compound & space group & measured & theory & remark & result \\
\hline
CaMg2S3 & P-3m1, No. 164 & - & DFT (r2SCAN) & - & rate of change of the band gap with pressure -30.5 meV/GPa; calculated band gap volume deformation potential 2.21 eV; calculated V(∂Eg^dir/∂V) 1.24 eV; bulk modulus −V(∂P/∂V) 72.7 GPa \\
Bi2Ga4O9 & Pbam, No. 55 & bulk modulus 102 GPa (synchrotron powder XRD in diamond anvil cell) & DFT (r2SCAN) & - & rate of change of the band gap with pressure -16.5 meV/GPa; calculated band gap volume deformation potential 1.70 eV; calculated V(∂Eg^dir/∂V) 2.40 eV; bulk modulus −V(∂P/∂V) 103 GPa \\
Lu2CCl2 & R-3m & - & r²SCAN+rVV10 & - & rate of change of the band gap with pressure -27.2 meV/GPa; calculated band gap volume deformation potential 0.98 eV; calculated V(∂Eg^dir/∂V) 0.98 eV; bulk modulus −V(∂P/∂V) 36.0 GPa \\
NH4Ni(HCO2)Cl2 & C2/c, No. 15 & - & r²SCAN+U+rVV10 & - & rate of change of the band gap with pressure -27.1 meV/GPa; calculated band gap volume deformation potential 0.56 eV; calculated V(∂Eg^dir/∂V) 0.44 eV; d ln μ/d ln V of the magnetic moment μ -0.01; bulk modulus −V(∂P/∂V) 20.6 GPa \\
alpha-PbO2-type SnO2 & Pbcn & bulk modulus 199 GPa (powder, X-ray diffraction in a diamond anvil cell) & DFT (r2SCAN) & - & rate of change of the band gap with pressure 57.7 meV/GPa; calculated band gap volume deformation potential -11.5 eV; calculated V(∂Eg^dir/∂V) -10.8 eV; bulk modulus −V(∂P/∂V) 200 GPa \\
strontium orthotellurate (Sr3TeO6) & R-3, No. 148 & - & DFT (r2SCAN) & - & rate of change of the band gap with pressure 76.9 meV/GPa; calculated band gap volume deformation potential -8.11 eV; calculated V(∂Eg^dir/∂V) -8.68 eV; bulk modulus −V(∂P/∂V) 105 GPa \\
C6H12K2MnN8O16 & P-1, No. 2 & - & r²SCAN+U+rVV10 & - & rate of change of the band gap with pressure -128 meV/GPa; calculated band gap volume deformation potential 3.35 eV; calculated V(∂Eg^dir/∂V) 3.29 eV; d ln μ/d ln V of the magnetic moment μ -0.01; bulk modulus −V(∂P/∂V) 26.2 GPa \\
Ni2FeSbO6 & R3 & - & r²SCAN+U & - & rate of change of the band gap with pressure 0.6 meV/GPa; calculated band gap volume deformation potential -0.13 eV; calculated V(∂Eg^dir/∂V) -0.02 eV; d ln μ/d ln V of the magnetic moment μ 0.06; bulk modulus −V(∂P/∂V) 199 GPa \\
BaP3 & C2/m & - & r²SCAN+rVV10 & - & rate of change of the band gap with pressure -34.1 meV/GPa; calculated band gap volume deformation potential 1.63 eV; calculated V(∂Eg^dir/∂V) 2.27 eV; bulk modulus −V(∂P/∂V) 47.7 GPa \\
BaLaMnNbO6 & P1, No. 1 & - & r²SCAN+U & - & rate of change of the band gap with pressure -43.3 meV/GPa; calculated band gap volume deformation potential 5.91 eV; calculated V(∂Eg^dir/∂V) 6.03 eV; d ln μ/d ln V of the magnetic moment μ 0.09; bulk modulus −V(∂P/∂V) 137 GPa \\
Ba3MgRu2O9 & P63/mmc & - & DFT (r2SCAN) & - & rate of change of the band gap with pressure -8.3 meV/GPa; calculated band gap volume deformation potential 0.98 eV; calculated V(∂Eg^dir/∂V) 0.98 eV; d ln μ/d ln V of the magnetic moment μ 0.25; bulk modulus −V(∂P/∂V) 118 GPa \\
Sr3TbRhO6 & R-3c, No. 167 & - & DFT (r2SCAN) & 4f levels left out & rate of change of the band gap with pressure 14.0 meV/GPa; calculated band gap volume deformation potential -1.64 eV; calculated V(∂Eg^dir/∂V) -1.82 eV; bulk modulus −V(∂P/∂V) 117 GPa \\
SiPN3 & P21, No. 4 & - & DFT (r2SCAN) & - & rate of change of the band gap with pressure 54.0 meV/GPa; calculated band gap volume deformation potential -7.77 eV; calculated V(∂Eg^dir/∂V) -6.38 eV; bulk modulus −V(∂P/∂V) 144 GPa \\
MnTiVSe2S2 & Cm, No. 8 & - & DFT (r2SCAN) & - & rate of change of the band gap with pressure -7.8 meV/GPa; calculated band gap volume deformation potential 0.48 eV; calculated V(∂Eg^dir/∂V) 1.87 eV; d ln μ/d ln V of the magnetic moment μ 0.39; bulk modulus −V(∂P/∂V) 62.2 GPa \\
BaO3 & Aea2, No. 41 & - & DFT (r2SCAN) & - & rate of change of the band gap with pressure 78.7 meV/GPa; calculated band gap volume deformation potential -3.86 eV; calculated V(∂Eg^dir/∂V) -3.86 eV; bulk modulus −V(∂P/∂V) 49.1 GPa \\
K3AsS4 & Pnma & - & r²SCAN+rVV10 & - & rate of change of the band gap with pressure 39.3 meV/GPa; calculated band gap volume deformation potential -0.81 eV; calculated V(∂Eg^dir/∂V) -0.81 eV; bulk modulus −V(∂P/∂V) 20.6 GPa \\
C14H18 & P21/c & - & r²SCAN+rVV10 & - & rate of change of the band gap with pressure -72.2 meV/GPa; calculated band gap volume deformation potential 0.84 eV; calculated V(∂Eg^dir/∂V) 0.12 eV; bulk modulus −V(∂P/∂V) 11.6 GPa \\
Bi4MgO8 & P1, No. 1 & - & DFT (r2SCAN) & - & rate of change of the band gap with pressure 9.5 meV/GPa; calculated band gap volume deformation potential -0.58 eV; calculated V(∂Eg^dir/∂V) -1.75 eV; bulk modulus −V(∂P/∂V) 61.1 GPa \\
K2Sn(BO3)2 & R-3m, No. 166 & - & DFT (r2SCAN) & - & rate of change of the band gap with pressure 42.4 meV/GPa; calculated band gap volume deformation potential -2.83 eV; calculated V(∂Eg^dir/∂V) -2.83 eV; bulk modulus −V(∂P/∂V) 66.7 GPa \\
Ba8Sb4H2O & I4/mmm, No. 139 & - & r²SCAN+rVV10 & - & rate of change of the band gap with pressure -46.3 meV/GPa; calculated band gap volume deformation potential 1.70 eV; calculated V(∂Eg^dir/∂V) 1.70 eV; bulk modulus −V(∂P/∂V) 36.6 GPa \\
tungsten dinitride (WN2) & Fd-3m, No. 227 & - & DFT (r2SCAN) & - & rate of change of the band gap with pressure 19.4 meV/GPa; calculated band gap volume deformation potential -2.55 eV; calculated V(∂Eg^dir/∂V) -2.56 eV; bulk modulus −V(∂P/∂V) 131 GPa \\
SrCaZnSbAs & Cmc21, No. 36 & - & r²SCAN+rVV10 & - & rate of change of the band gap with pressure 44.6 meV/GPa; calculated band gap volume deformation potential -2.04 eV; calculated V(∂Eg^dir/∂V) -2.04 eV; bulk modulus −V(∂P/∂V) 45.6 GPa \\
potassium tetrachlorozincate (K2ZnCl4) & Pna21, No. 33 & - & r²SCAN+rVV10 & - & rate of change of the band gap with pressure 32.6 meV/GPa; calculated band gap volume deformation potential -0.55 eV; calculated V(∂Eg^dir/∂V) -0.55 eV; bulk modulus −V(∂P/∂V) 16.8 GPa \\
KC6HO4Cl2·2H2O & P21/c, No. 14 & - & r²SCAN+rVV10 & - & rate of change of the band gap with pressure -14.0 meV/GPa; calculated band gap volume deformation potential 0.29 eV; calculated V(∂Eg^dir/∂V) 0.25 eV; bulk modulus −V(∂P/∂V) 20.7 GPa \\